Computed values

Cd$_6$S$_3$SeTe$_2$ [Pmm2] was studied in MACE-MPA-0 (machine-learned potential), where its bulk modulus B$_0$ equals 42 GPa.
Within PBEsol, CdBe$_5$Se$_6$ [P3m1] is found to have a bulk modulus B$_0$ of 72 GPa.
Within optB88-vdW, ordered Hf$_{0.5}$Ti$_{0.5}$S$_2$ [P-3m1] is found to have a bulk modulus B$_0$ of 42 GPa.
Si$_3$GeSn$_2$ [Cm] was studied in MACE-MPA-0 (machine-learned potential), where its bulk modulus B$_0$ equals 63 GPa.
gray tin (Sn) was studied in PBE+D3(BJ), where its bulk modulus B$_0$ equals 40 GPa. Measurements on it find a bulk modulus of 42.6 GPa (α (diamond cubic)).
Ta2NbN3 [P-6] was studied in PET-OMat-S (machine-learned potential), where its bulk modulus B$_0$ equals 299 GPa.
As$_3$Ga$_2$AlN$_6$ [Cm] was studied in SevenNet-l3i5+D3(BJ) (machine-learned potential), where its bulk modulus B$_0$ equals 94 GPa.
Within PBE, B$_6$Sb [R-3m] is found to have a bulk modulus B$_0$ of 160 GPa.
Within optB88-vdW, AuI [P4$_2$/ncm] is found to have a bulk modulus B$_0$ of 18 GPa. When it is measured, the bulk modulus is 18.1 GPa (295 K, synchrotron powder XRD in a diamond-anvil cell to 3.3 GPa).
CSi$_7$ [P-43m] was studied in LDA, where its bulk modulus B$_0$ equals 114 GPa.
TiNbC$_2$ [P4/mmm] was studied in r2SCAN, where its bulk modulus B$_0$ equals 291 GPa.
Cd$_5$Hg$_3$S$_7$Se [R3m] was studied in PET-OMat-S (machine-learned potential), where its bulk modulus B$_0$ equals 50 GPa.
Within PBEsol, MgS [F-43m] is found to have a bulk modulus B$_0$ of 58 GPa. As measured, MgS (Fm-3m) has a bulk modulus of 78.9 GPa (powder, high-pressure equation of state).
Within MACE-MPA-0 (machine-learned potential), HfTaSiGe [Pm] is found to have a bulk modulus B$_0$ of 150 GPa.
Gd2Ru3Fe3Si4 [P2/m] was studied in PET-OMat-S (machine-learned potential), where its bulk modulus B$_0$ equals 148 GPa.
Within LDA, PbSnTe$_2$ [R-3m] is found to have a bulk modulus B$_0$ of 49 GPa.
GaAlPSb [Pmm2] was studied in MACE-MPA-0 (machine-learned potential), where its bulk modulus B$_0$ equals 66 GPa.
Within MACE-MPA-0 (machine-learned potential), MnCrTi$_2$ [Fm-3m] is found to have a bulk modulus B$_0$ of 147 GPa.
Within PW91, zinc-blende Sn$_{0.5}$Ge$_{0.5}$ is found to have a bulk modulus B$_0$ of 44 GPa.
Within PBEsol, RbLiTaNbO$_6$ [R3m] is found to have a bulk modulus B$_0$ of 140 GPa.
YGa$_3$ [Pm-3m] (on the lattice of YAl3) was studied in PET-OMat-S (machine-learned potential), where its bulk modulus B$_0$ equals 65 GPa.
Within PET-OMAD-S+D3(BJ) (machine-learned potential), InAlBN$_3$ [Cm] is found to have a bulk modulus B$_0$ of 214 GPa.
Within LDA, ScAlO$_3$ [R3c] is found to have a bulk modulus B$_0$ of 196 GPa. Experiment gives ScAlO3 (Pnma) a bulk modulus of 218 GPa (isothermal equation of state from diffraction to 5.2 GPa).
wurtzite InAs was studied in PET-OMAD-S (machine-learned potential), where its bulk modulus B$_0$ equals 52 GPa. Experiment gives InAs (zincblende, F-43m) a bulk modulus of 60 GPa.